First-principles data

With AM05, we obtain for SrRuO3 in I4/mcm (remark: doubtful: it includes the strain energy of another functional's geometry) a formation energy of -1.90 eV/atom.
With GLLB-SC, we obtain for ScInYGaN4 in P2/m (-0.8% uniaxial strain along [100]) an effective mass of electrons of 0.12 m0.
With DFT (LDA), we obtain for WO3 in Pm-3m (-0.8% biaxial strain in the (110) plane) (remark: doubtful) a maximum first-shell bond length around tungsten of 1.880 angstrom.
Calculations on Sc2O3 in R-3c (-2% uniaxial strain along [1-100]) with rigid-ion Morse (force field) yield a strain energy per atom of 3.678 meV atom⁻¹ and a tension-positive uniaxial stress of -5.008 GPa.
With DFT (LDA), we obtain for WVS2Se2 in P3m1 (+2.4% biaxial strain in the (0001) plane) a magnetic moment of 0.08 μB/atom.
Calculations on ordered GaP0.5As0.5 in P3m1 with hybrid DFT (HSE06) yield a calculated band gap of 1.56 eV. Measurements on GaP0.5As0.5 (alloy, F-43m) find a band gap of 2.05 eV.
Calculations on Hf3Al3C5 in P63/mmc with vdW-DF-C09 (remark: doubtful: it includes the strain energy of another functional's geometry) yield a formation energy of -0.66 eV/atom.
Calculations on Sc2InAl2N5 in R-3m with PET-OMat-S (machine-learned potential) yield a formation energy of -1.12 eV/atom.
With DFT-PBE, we obtain for vacancy-ordered double perovskite Cs2SnCl6 in Fm-3m (remark: without LO-TO splitting) a maximum zone-center phonon frequency (no LO-TO splitting) of 280 cm⁻¹. Experimentally, it has a highest zone-centre phonon of 308 cm⁻¹ (vacancy-ordered double perovskite, powder, Raman spectroscopy).
With DFT-PBEsol, we obtain for MoAl3 in I4/mmm a DOS near E_F (about ±0.2 eV) of 0.761 states/eV per atom, an average v_F of 3.113 10⁵ m/s, a C11 of 166.2 GPa, a C12 of 188.3 GPa, a C13 of 84.28 GPa and a C33 of 270.6 GPa.
Calculations on Co3Ni5B4 in Amm2 (-1% biaxial strain in the (001) plane) with DFT-PBE yield a magnetic moment of 0.19 μB/atom.
With MACE-MPA-0+D3(BJ) (machine-learned potential), we obtain for AuSO3 in P21/m an average volume per atom of 14.4 Å^3/atom.
With DFT-PBE, we obtain for β′-NbRu (+2.4% shear strain between [110] and [001]) a DOS near E_F (about ±0.2 eV) of 1.201 states/eV per atom, an average v_F of 4.462 10⁵ m/s, a strain energy per atom of 1.560 meV atom⁻¹ and a τ of 1.243 GPa.
With WC, we obtain for NaTl-type LiGa an average volume per atom of 14.9 Å^3/atom. In the lab, it shows a volume of 14.67 Å³/atom (diffraction).
With LAK, we obtain for Ga4NP2Sb in P-4m2 a calculated lowest direct band-gap energy E_dir of 0.242 eV.
Calculations on In3PAs2 in I-4m2 (+3% biaxial strain in the (001) plane) with DFT-PBEsol yield a strain perpendicular to the (001) plane of -3.497 %.
With DFT (LDA), we obtain for GaBNP in P3m1 (at 2 GPa) an average volume per atom of 12.3 Å^3/atom.
With MACE-MPA-0 (machine-learned potential), we obtain for TiSn2O6 in C2 a formation energy of -2.17 eV/atom.
Calculations on WHfMo2S8 in P-6m2 with GFN1-xTB (tight binding) (remark: doubtful: it relaxed to a cell whose proportions differ from the given one's by over 8%) yield an average volume per atom of 18.4 Å^3/atom.
With DFT-PBEsol, we obtain for NbV3Si3Ge in Pm (on the lattice of NbTi3Si3Ge) a DOS near E_F (about ±0.2 eV) of 0.783 states/eV per atom.
With PET-OMat-S (machine-learned potential), we obtain for Y2Sc3N5 in R-3m a compression modulus of 174 GPa.
Calculations on ordered In0.5Ga0.375Al0.125N in P3m1 with GFN1-xTB (tight binding) yield an average volume per atom of 15.0 Å^3/atom.
Calculations on TiMo4 in R-3m (at 2 GPa) with DFT-PBEsol yield an a of 2.962 angstrom, a length of lattice vector c of 30.83 angstrom, a mass per unit volume of 9.180 g/cm³, a ⟨d_NN⟩ of 2.649 angstrom, a shortest Mo–neighbor distance in the first coordination shell of 2.635 angstrom and a maximum first-shell bond length around molybdenum of 2.962 angstrom.
Calculations on ordered Hf0.5Zr0.5O2 in P21212 with DFT-PBEsol yield a relative energy vs. the P4/nbm polymorph of 1.080 meV atom⁻¹.
Calculations on a sheet of MoS2 (-1.2% biaxial strain in its plane) with DFT (LDA) yield an EA of 4.04 eV.
With SevenNet-0 (machine-learned potential), we obtain for Cs2PbHgBr6 in P4/mmm a formation energy of -1.26 eV/atom.
Calculations on ScSbSe2Te in R3m with r2SCAN+rVV10 yield an effective mass of electrons of 1.30 m0.
With HSE06@PBE, we obtain for empressite (AgTe) a calculated band gap of 0.79 eV. When it is measured, the band gap is 0.73 eV (orthorhombic).
Calculations on InCuP2O6 in C2 with PBE+D3(BJ) yield an average volume per atom of 12.6 Å^3/atom.
With DFT (LDA), we obtain for an isolated sheet of InSe (+2% biaxial strain in its plane) (remark: without LO-TO splitting) a maximum zone-center phonon frequency (no LO-TO splitting) of 225 cm⁻¹.
Calculations on ScInN2 in C2/m with DFT-PBEsol (remark: without LO-TO splitting) yield a maximum zone-center phonon frequency (no LO-TO splitting) of 583 cm⁻¹.
Calculations on ordered InP0.5As0.5 in I-42d (+0.5% uniaxial strain along [001]) with DFT (LDA) yield a strain energy per atom of 0.112 meV atom⁻¹ and a tension-positive uniaxial stress of 0.271 GPa.